Calculated properties

| crystal | symmetry | case | experiment | functional | remark | result |
|---|---|---|---|---|---|---|
| MgMn6Si6 | P6/mmm, hexagonal | - | - | r²SCAN with spin–orbit coupling | - | magnetocrystalline anisotropy energy per unit volume 0.22 MJ/m³; magnetocrystalline energy 0.039 meV per magnetic atom |
| rhombohedral Bi2Se3 | R-3m, rhombohedral | - | formation enthalpy = -33.45 kcal/mol (298 K, thermochemical measurement) | PBE0 | - | formation energy per atom -0.4 eV per atom |
| Mn3Si | I4/mmm, tetragonal | - | - | r²SCAN with spin–orbit coupling | - | magnetocrystalline anisotropy energy per unit volume 1.65 MJ/m³; μ₀H_a 16 T |
| BiCuF6 | Fm-3m, cubic | - | - | r²SCAN+U | - | F 2p orbital occupancy per atom 5.6; occupied F 2p band centre relative to the VBM -3.05 eV |
| Na6Au2Ga | R-3m | - | - | DFT-r2SCAN | - | Au-site Vzz -4.44 ×10²¹ V/m²; Au quadrupolar asymmetry parameter ηQ 0.00; Au quadrupolar coupling constant CQ (absolute value) 58.7 MHz; highest ν_NQR(Au) 29.4 MHz |
| Li2CuNpSe4 | P2/m, monoclinic | - | - | DFT-r2SCAN | - | Fermi-level density of states 0.32 per eV per atom; Sommerfeld parameter γ from the bare DOS at EF 5.92 mJ/(mol K²); ΔEf with SOC -1.123 eV per atom; N(EF) including spin-orbit coupling 0.32 per eV per atom |
| Ac3AuO6 | P2/m, monoclinic | - | - | DFT-r2SCAN | - | Au-site Vzz 17.8 ×10²¹ V/m²; Au quadrupolar asymmetry parameter ηQ 0.15; Au quadrupolar coupling constant CQ (absolute value) 235 MHz; highest ν_NQR(Au) 118 MHz |
| Ba4Bi2O | I4mm | Te on Bi's site, site 2a at 0 0 0.53, in the growth that favours it most | - | r²SCAN+rVV10 with HSE06 band edges | further charges may be stable | defect formation energy at mid-gap -0.40 eV |
| Zr5CoSb3 | P63/mcm, hexagonal | - | - | DFT-r2SCAN | With all its spins parallel, the crystal lies 7.2 meV per spin above this order in r2SCAN, which is far less than in the model. So its spins don't follow the model, and none of these values can be relied on | θCW -153 K |
| Fr2NaFeF6 | Fm-3m, cubic | - | - | r²SCAN with spin–orbit coupling | - | orbital moment μL of Fe for spins parallel to the c axis 0.014 Bohr magnetons; mL(Fe) with spins along the a direction 0.014 Bohr magnetons |
| W(110)/HfC(110) (rock salt structure) interface | - | - | - | r²SCAN+rVV10 | - | work of interfacial separation per unit area 4.75 J m⁻²; Wad (capped at 2γ_metal) 4.75 J m⁻²; wetting angle 78 degrees |
| TiMn2Ga4 | I4/mmm, tetragonal | - | - | r²SCAN with spin–orbit coupling | - | magnetocrystalline anisotropy energy per unit volume -0.74 MJ/m³; magnetocrystalline energy -0.24 meV per magnetic atom |
| La2CuSbS5 | Ima2, orthorhombic | - | band gap = 2.06 eV | GW (G0W0@r²SCAN) | - | computed band gap 2.4 eV |
| 1L-Bi2Te2S/1L-phosphorene | - | - | - | r²SCAN+rVV10 with HSE06 band edges | this method failed a lab check: barrier for holes | barrier height for holes going from phosphorene to Bi2Te2S 0.226 eV |
| DyNi(SO4)(OH)3 | Pnma, orthorhombic | absolute temperature 300 K | - | r²SCAN+U | - | anharmonic linewidth/frequency (heat-capacity-weighted, %) 2.7 |
| Y3Mg3CuAuAl | P-6, hexagonal | - | - | DFT-r2SCAN | - | Au quadrupolar coupling constant CQ (absolute value) 296 MHz; highest ν_NQR(Au) 148 MHz |